CaPbSn2O6 in P4/mmm by DFT (PBE) → volume per atom 13.7 A^3/atom
PbSe in P6_3/mmc by DFT (PBE) → harmonic average of the effective mass of holes over crystal directions 0.258 mₑ [experimental value: PbSe (Fm-3m): hole mass 0.34 m_e (300 K)]
YSc2AlN4 in P1, P1 ordered phase, 58% dissimilar pairs by DFT (PBEsol) → volume per atom 11.4 A^3/atom
SiO2 in P6_322 by non-SCC DFTB (tight binding) (remark: without LO-TO splitting) → top zone-centre optical mode 1241 cm⁻¹ [experimental value: SiO2 (P42/mnm): highest zone-centre phonon 966.2 cm⁻¹ (Raman)]
HfSF2 in P4/mmm by r2SCAN meta-GGA → calculated band gap Eg 1.92 eV
Sb2SeTe2, nanosheet, both in-plane lattice constants changed by +4.8% by DFT (PBE) → valence band maximum below the vacuum level 5.30 eV
NbMoS3Se, nanosheet, +1.5% uniaxial strain along the shortest lattice vector by r²SCAN+rVV10 (remark: doubtful) → WF 6.15 eV
Au2BiSbSe4 in Cc by PBE+D4 → calculated band gap Eg 0.72 eV
NaO4I in I4_1/a, uniaxial [110] strain of -2.4% by DFT-LDA → cell length c 11.43 Å, calculated density 4.668 g/cm³, average nearest-neighbor distance ⟨dNN⟩ 1.877 Å, d_min(I–first shell) 1.779 Å, longest I–neighbour distance in the first coordination sphere 1.785 Å, average lateral strain 0.725 % [experimental value: unstrained NaO4I (scheelite type, I41/a): a = 5.32, c = 11.93 Å, density 4.174 g/cm³ (single crystal, X-ray density, X-ray diffraction)]
In3PAsBi in Pm by DFT (PBE) → calculated density 5.753 g/cm³, average nearest-neighbor distance ⟨dNN⟩ 2.681 Å, lattice parameter a 7.775 Å, cell parameter along the b axis 4.453 Å, cell length c 10.99 Å, ∠(a, c) of the conventional cell 90.31 deg
C15 HfCo2 in Fd-3m, +1% uniaxial strain along [001] by DFT (PBE) (remark: doubtful) → net spin moment 0.43 μB/atom
ZrTiAs2 in P-6m2, P-6m2 order with 9% unlike pairs by DFT (PBEsol) → electronic density of states near the Fermi level (within about 0.4 eV) 0.434 states/eV per atom, energy measured from that of the P-6m2 ordering with an unlike-pair fraction of 27% 4.619 meV atom⁻¹
In3Ga3N4As2 in Cm, under biaxial strain of +3% in the (001) plane by DFT (PBEsol) → electronic density of states near the Fermi level (within about 0.4 eV) 0.086 states/eV per atom, mean in-plane stress σ∥ (positive = tensile) 1.569 GPa
Ga6N3P2As in P3m1, under biaxial strain of -2.4% in the (0001) plane by PET-OMat-S (machine-learned potential) → volume per atom 15.9 A^3/atom
Mn3CoTi2O8 in I212121 by r2SCAN meta-GGA → net spin moment 0.14 μB/atom
InPS2Te2 in C2 by GW (G0W0@PBE) → calculated band gap Eg 0.81 eV
HfNbCN in P-6m2 by DFT (PBE) → ΔEf -0.90 eV/atom
epsilon-Ti2N, uniaxially strained by +3% along [100], zero transverse strain by MACE-MPA-0 (machine-learned potential) → strain energy 9.606 meV atom⁻¹, axial stress under uniaxial loading (tensile positive) 8.017 GPa
In3Ga2AlN6 in P3m1 by HSE06@PBE → calculated band gap Eg 1.25 eV
Ca2AlTaO6 in I4/m, uniaxial [100] strain of -2% by DFT-LDA → volume per atom 10.7 A^3/atom
Ni2PCl in P-4m2 by DFT-LDA → ΔEf -0.34 eV/atom
Ta4Cr2N3 in C2/m by MACE-MPA-0 (machine-learned potential) → bulk modulus B 197 GPa
MgZnAl4O8 in F-43m by DFT (PBE) → volume per atom 9.8 A^3/atom
V2CSi in R-3m, under biaxial strain of +1.5% in the (0001) plane by SevenNet-l3i5 (machine-learned potential) → volume per atom 11.7 A^3/atom
Nb2Si6C5Ge3 in P3m1 by DFT-LDA → electronic density of states near the Fermi level (within about 0.4 eV) 0.299 states/eV per atom
Cs3Ni2F7 in I4/mmm by r2SCAN meta-GGA → maximum site-projected spin moment 1.740 μB
GeSiO4 in P-6m2 by r2SCAN meta-GGA → ΔEf -2.34 eV/atom
SnSiSe4 in C2, +1% biaxial strain parallel to (001), zero out-of-plane strain by DFT (PBEsol) → average nearest-neighbor distance ⟨dNN⟩ 2.357 Å, d_min(Si–first shell) 2.271 Å, longest Si–neighbour distance in the first coordination sphere 2.303 Å
AuZn2Sn2 in Ccc2 by r²SCAN+D3(BJ) → calculated band gap Eg 0.00 eV
CoPt2Ni in Pmmm, under biaxial strain of -3% in the (001) plane by DFT (PBEsol) → electronic density of states near the Fermi level (within about 0.2 eV) 1.135 states/eV per atom, average band velocity magnitude at EF 3.194 10⁵ m/s, spin polarization near the Fermi level -45.72 %, maximum site-projected spin moment 1.931 μB, strain energy 37.53 meV atom⁻¹, mean in-plane stress σ∥ (positive = tensile) -14.96 GPa
BiSb3Se4Te2 in Pm, -1.5% biaxial strain in the (001) plane by TPSS → harmonic average of the effective mass of holes over crystal directions 0.131 mₑ
cubic WO3, under biaxial strain of +1.5% in the (110) plane by rVV10 (remark: doubtful) → me* 0.25 mₑ [experimental value: unstrained WO3 (P21/c): electron mass 0.9 m_e (298 K, approximate value)]